DFT results

When cubic potassium hexafluoroaluminate is calculated with r2SCAN0, the cell volume per atom is 15 Å³/atom.
We ran r²SCAN on antifluorite cuprous sulfide (no spin) and found that its K0 is 108 GPa.
When tetragonal Ag2SrSiS4 (I-42m) is calculated with an optimally tuned hybrid with spin-orbit coupling, the theoretical VBM–CBM gap is 2.2 eV. In the lab, Ag2SrSiS4 (I-42m) shows a band gap of 2.08 eV (tetragonal Ag2BaGeS4 type, powder, diffuse reflectance).
We ran r²SCAN on orthorhombic W3B8 (Fmmm) and found that its density is 10.67 g/cm3, its E_coh per atom is 6.90 eV atom⁻¹ and its electronic DOS g(EF) is 0.25 per eV per atom.
We ran r2SCAN+rVV10 on hexagonal K2CuZnSb2 (P-6m2) and found that its modulus of rigidity is 17 GPa and its elastic modulus (E) is 44 GPa.
When monoclinic Al2CrSe2S2 (C2/m) is calculated with r2SCAN+rVV10, the site magnetic moment (max.) is 3.47 Bohr magnetons, the Js is 0.00 T and the energy change from FM to the most stable non-FM ordering is -1 meV per magnetic atom.
We ran r²SCAN on rhombohedral In2CrAsTe3 (R3m) (remark: the magnetic order is undecided) and found that its site magnetic moment (max.) is 3.32 Bohr magnetons, its Js is 0.00 T and its energy change from FM to the most stable non-FM ordering is 0.0 meV per magnetic atom.
We ran r²SCAN on tetragonal U2O3(AsO4)2 (I4/mmm) (no spin) and found that its cell volume per atom is 20 Å³/atom.
When orthorhombic Li2VCl4 (Imma) is calculated with r²SCAN, the theoretical VBM–CBM gap is 2.5 eV.
We ran r2SCANh on hexagonal cesium tellurite (Cs2TeO3) (P6_3cm) and found that its E_form is -1.5 eV atom⁻¹.
We ran r²SCAN on tetragonal CsTl2TaS4 (P-42c) and found that its net spin moment is 0.0 μB per atom.
When Bi2O2Se (C2/m) is calculated with HSE06, the theoretical minimum vertical gap between the valence and conduction bands is 1.69 eV.
We ran HSE06 on trigonal RbAgTiF6 (P312) and found that its theoretical minimum vertical gap between the valence and conduction bands is 4.66 eV.
When cubic HgIn2O4 (Fd-3m) is calculated with r2SCAN+rVV10, the K0 is 147 GPa.
We ran r²SCAN on rhombohedral Y2Cu17 (R-3m) and found that its net spin moment is 0.0 μB per atom.
When LiAl3P2Se2 (P-4m2) is calculated with r2SCAN+rVV10, the density is 2.97 g/cm3, the energy relative to competing phases is 10 meV/atom and the E_coh per atom is 4.15 eV atom⁻¹.
When orthorhombic SbTeBr (Pnma) is calculated with r2SCAN+rVV10, the theoretical VBM–CBM gap is 1.2 eV.
We ran r²SCAN on hexagonal Ba3Rh(CN)3 (P6_3/m) and found that its cell volume per atom is 22 Å³/atom.
We ran r²SCAN on triclinic LiHgMoO4 (P-1) and found that its density is 5.45 g/cm3, its energy relative to competing phases is 18 meV/atom and its E_coh per atom is 4.54 eV atom⁻¹.
When Pd3BrCl5 (Cm) is calculated with r2SCAN+rVV10, the theoretical VBM–CBM gap is 0.8 eV.
We ran r²SCAN on tetragonal YScH4 (P4/mmm) and found that its E_form is -0.8 eV atom⁻¹.
We ran GGA-PBE on monoclinic CaLa2SnO6 (P2_1/c) and found that its density is 6.03 g/cm3, its energy relative to competing phases is 10 meV/atom and its E_coh per atom is 6.06 eV atom⁻¹.
We ran r²SCAN on cubic LiScMg2 (Fm-3m) and found that its E_form is 0.1 eV atom⁻¹.
When trigonal magnesium nitride chloride (Mg2NCl) (P3m1) is calculated with r²SCAN, the cell volume per atom is 15 Å³/atom.
We ran r²SCAN on cubic Sr3IrCl3 (Pm-3m) and found that its K0 is 40 GPa.
We ran GGA-PBE on K3Mn2Si2O8 (C2) and found that its site magnetic moment (max.) is 3.42 Bohr magnetons, its Js is 0.00 T, its abs(P(EF)) is 0.0 % and its energy change from FM to the most stable non-FM ordering is 0.0 meV per magnetic atom.
We ran HSE06 on rhombohedral Li5CdGeBi (R3m) and found that its theoretical minimum vertical gap between the valence and conduction bands is 0.49 eV, its density is 5.04 g/cm3 and its energy relative to competing phases is 21 meV/atom.
We ran HSE06 on trigonal LiBaAlSb2 (P3m1) and found that its theoretical VBM–CBM gap is 0.3 eV.
When orthorhombic Mg2VN3 (Cmc2_1) is calculated with r²SCAN, the E_form is -1.2 eV atom⁻¹.
We ran r²SCAN on orthorhombic Ce2NCl3 (Ibam) and found that its density is 4.62 g/cm3, its energy relative to competing phases is -50 meV/atom and its E_coh per atom is 5.25 eV atom⁻¹.
We ran r²SCAN on orthorhombic VIrPt2 (Cmcm) and found that its net spin moment is 0.1 μB per atom.
We ran r²SCAN on monoclinic ThPO3F3 (Cc) and found that its density is 4.25 g/cm3, its energy relative to competing phases is 46 meV/atom and its E_coh per atom is 6.01 eV atom⁻¹.